Calculated properties

Sn3GeO8 (space group R-3)
functional: PET-OMat-S (machine-learned potential)
mean atomic volume: 11 A^3/atom

GaAgFr2F6 (space group Fm-3m), +1.5% (111) biaxial strain, out-of-plane dimension fixed
functional: DFT-HSE06
average nearest-neighbor distance: 2.251 Å
shortest F–X distance (X in the first shell): 1.924 Å
distance from F to its farthest first-shell neighbor: 1.924 Å

CdB (space group R-3m), using the MgB cell parameters
functional: DFT-HSE06
density of states within about 0.2 eV of the Fermi energy: 0.171 states/eV per atom
⟨vF⟩: 11.75 10⁵ m/s

Sr2Au3Ge (space group R-3m)
functional: MACE-MPA-0 (machine-learned potential)
mean atomic volume: 23 A^3/atom

SnSi7 (space group Cmm2)
functional: SCAN+rVV10
mean atomic volume: 23 A^3/atom

InSn (space group C2/m)
functional: DFT-PBEsol
density of states within about 0.2 eV of the Fermi energy: 0.458 states/eV per atom
⟨vF⟩: 13.18 10⁵ m/s

RbZnAs (space group P4/nmm)
functional: DFT-PBEsol
remark: without LO-TO splitting
highest optical phonon frequency at Γ: 210 cm^-1

ScIn2Te2S2 (space group Cm)
functional: DFT-PBEsol
density of states within about 0.4 eV of the Fermi energy: 0.350 states/eV per atom
frequency of the highest optical mode at Γ in the computed cell: 264.8 cm^-1
mixing enthalpy with respect to C2/m Sc3Te2S2 and C2/m In3Te2S2: 48.18 meV atom⁻¹

super-Cmcm indium(III) antimonide, uniaxially strained by +2.4% along [100]
functional: DFT-r2SCAN
remark: without LO-TO splitting
highest optical phonon frequency at Γ: 164 cm^-1
experiment: unstrained InSb (zinc blende, F-43m): highest zone-centre phonon 180 cm⁻¹ (Raman spectroscopy)

AlSc3O6 (space group R-3)
functional: r²SCAN+D3(BJ)
mean atomic volume: 11 A^3/atom

AuAsS2 (space group Pm)
functional: rev-vdW-DF2
E_f: 0.0 eV/atom

Bi2Ga3CuSe2 (space group P-4m2)
functional: DFT (LDA)
compression modulus: 57 GPa

CsBrF2 (space group Pnnm), +1.5% biaxial strain in the (010) plane, other dimensions held
functional: DFT-PBEsol
remark: without LO-TO splitting
highest optical phonon frequency at Γ: 449 cm^-1

Cd2GeSiAs4 (space group I-4)
functional: DFT-r2SCAN
remark: without LO-TO splitting
highest optical phonon frequency at Γ: 376 cm^-1

KCl2 (space group C2/m)
functional: DFT-HSE06
remark: without LO-TO splitting
highest optical phonon frequency at Γ: 461 cm^-1

SnCdPAs (space group R3m)
functional: OFR2
density of states within about 0.2 eV of the Fermi energy: 0.077 states/eV per atom